Calculated properties

Crystal, Space group, Theory, Volume [Å³/atom], lab value
Cu13Si2, P-1, r2SCAN+rVV10, 11.4, -
Hf2TcAl, Fm-3m, r²SCAN, 18.0, -
Ni2Mn3O8, R-3m, r2SCAN+U, 10.7, -
Zr5Pb3, P6_3/mcm, r²SCAN, 23.6, volume = 23.04 Å³/atom (diffraction)
GdY3V4O16, C222, r2SCAN+U, 13.4, -
BaCu2Te2, Pnma, r²SCAN, 25.9, -
Sc3CuAl3Si2, P-62m, r²SCAN, 16.7, -
YZr3Al8, P3m1, r²SCAN, 18.2, -
Cu6Mn9O20, P-1, r2SCAN+U, 10.4, -
Ca2Pd6Be, Fm-3m, r²SCAN, 16.4, -
Pt2Cu3, R-3m, r²SCAN, 13.2, -
Li4TeO5, P-1, r²SCAN, 9.1, volume = 9.12 Å³/atom (diffraction)